First-principles data

GGA-PBE run on ordered HgSe0.5S0.5 (P-4m2, #115), -2.4% isotropic strain within the (100) plane finished: volume = 28.3 Å³ per atom
GFN1-xTB (tight binding) run on V2CN (P4/mmm), -1.6% biaxial strain in the (110) plane finished: volume = 8.3 Å³ per atom
GGA-PBE run on ordered Ga0.2Al0.8P0.2As0.8 (R3m, #160), +2% isotropic strain within the (0001) plane finished: volume = 23.7 Å³ per atom
GGA-PBE run on zirconium oxide (Pca21, #29), uniaxial strain ε = -3% along [010] finished: volume = 11.5 Å³ per atom; vs measured: unstrained ZrO2 (Pca21): volume = 11.28 Å³/atom (diffraction)
MACE-MPA-0 (machine-learned potential) run on ordered Ta0.5Nb0.5W (P2/m, #10), uniaxial strain ε = +3% along [010] finished: volume = 17.2 Å³ per atom
GGA-PBE run on ordered IrPdGe0.5Si0.5 (P3m1, #156), +1% isotropic strain within the (10-10) plane finished: volume = 15.3 Å³ per atom
PET-OMAD-S (machine-learned potential) run on InNb6Pb (Pm-3, #200), -3% isotropic strain within the (001) plane finished: volume = 18.0 Å³ per atom
MACE-MPA-0 (machine-learned potential) run on SrPbTi2O6 (I4mm) finished: volume = 12.7 Å³ per atom
PET-OMat-S (machine-learned potential) run on HfV (P-6m2), at 5 GPa finished: volume = 17.6 Å³ per atom
GGA-PBE run on Al3W (I4/mmm, #139) finished: volume = 15.2 Å³ per atom
PET-OMat-S (machine-learned potential) run on ordered ZnS0.6Se0.4 (R3m, #160) finished: volume = 21.5 Å³ per atom
GGA-PBEsol run on AlGa2N3 (Imm2, #44) finished: volume = 11.1 Å³ per atom
GFN1-xTB (tight binding) run on Ge8Si3Sn3 (Cm, #8), uniaxial strain ε = +1.5% along [001] finished: volume = 25.3 Å³ per atom
GFN1-xTB (tight binding) run on ordered Si0.5Ge0.25Sn0.25 (P3m1, #156) finished: volume = 24.7 Å³ per atom
GGA-PBEsol run on Cd7HgS8 (Cm) finished: volume = 24.9 Å³ per atom
GGA-PBE run on Al2CuTi (Imm2, #44), uniaxial strain ε = +1.5% along [010] finished: volume = 15.2 Å³ per atom